Calculated properties

| crystal | space group | case | functional | remark | result | experiment |
|---|---|---|---|---|---|---|
| BaSiCl4F2 | I4/mmm | - | r²SCAN | - | mass density 2.418 g/cc; mean nearest-neighbour (NN) spacing 2.063 angstrom; a 7.453 angstrom; unit cell dimension c 8.535 angstrom; mean nearest-neighbor distance dNN(F) 1.664 angstrom; mean nearest-neighbor distance dNN(Cl) 2.227 angstrom | - |
| InGa3As2Sb2 | Pm | - | LMBJ | - | CBM effective mass 0.06 m₀ | - |
| wolframite-type NiMoO4 | P2/c | -1% biaxial strain in the (010) plane | r²SCAN | not the ground state | calculated band-gap energy 1.33 eV | unstrained NiMoO4 (P2/c): band gap = 1.7 eV (polycrystal, 295 K, optical reflectance edge) |
| hafnium triselenide | P21/m | +2.25% shear, axes [100] and [010] | r²SCAN+D3(BJ) | - | softest optical mode frequency at q = 0 (negative if unstable) 49.39 cm-1 | - |
| TiAg4S4 | I-42m | - | PBEsol | - | volume per atom 20.9 A^3/atom | - |
| GaCu2BS4 | I-4 | uniaxial strain ∥ [100]: +1.5% | HSE06 | - | softest optical mode frequency at q = 0 (negative if unstable) 81.59 cm-1 | - |
| YLaLi2Te4 | P2/m | - | PBEsol | - | enthalpy of formation -1.32 eV/atom | - |
| emplectite BiCuS2 | - | - | HISS | - | calculated band-gap energy 1.60 eV | band gap = 1.65 eV |
| Al3InP2Sb2 | Cmm2 | - | PBEsol | - | harmonic mean of the directional hole effective masses 0.324 m₀; modulus of rigidity (Hill average) 32.36 GPa; VRH Young's modulus 83.09 GPa; ν_VRH 0.284; hardness (Vickers, empirical estimate) 4.887 GPa; longitudinal sound speed in the polycrystalline material 5.137 km/s | - |
| aluminium antimonide | P63/mmc | under biaxial strain of +2% in the (0001) plane | LDA | - | density of electronic states g(E) within roughly 0.2 eV on either side of the Fermi level 0.375 states/eV per atom; average electron speed at the Fermi level 8.380 10⁵ m/s; mean in-plane stress (negative in compression) 1.350 GPa | - |
| Pb3O4 | Pbam | -0.75% biaxial strain in the (100) plane | r²SCAN | - | a 6.980 angstrom; cell parameter along the b axis 9.873 angstrom; unit cell dimension c 3.423 angstrom; mass density 9.651 g/cc; mean nearest-neighbour (NN) spacing 2.221 angstrom; minimum distance from O to its nearest neighbors 2.160 angstrom | unstrained Pb3O4 (minium, P42/mbc): density = 9.1 g/cm³ (given as specific gravity) |
| silver thioaluminate | R-3m | under biaxial strain of +1% in the (0001) plane | HSE06 | - | calculated band-gap energy 2.69 eV | unstrained AgAlS2 (chalcopyrite, I-42d): band gap = 3.13 eV |
| GaInKNaF6 | F-43m | +3% shear, axes [001] and [110] | HSE06 | without LO-TO splitting | maximum zone-center phonon frequency (no LO-TO splitting) 530 cm-1 | - |
| rock-salt SrO | Fm-3m | - | HSE06 | - | calculated lowest direct bandgap 4.880 eV | smallest direct gap = 5.79 eV (NaCl structure, 2 K, at X) |
| B3NP2 | Imm2 | uniaxial strain ∥ [001]: +2.4% | GFN1-xTB (tight binding) | - | strain energy per atom 5.860 meV/atom; σ_uniaxial (tensile > 0) 8.095 GPa | - |
| SnNbHfC | P-3m1 | - | MS-PBEl | - | enthalpy of formation -0.67 eV/atom | - |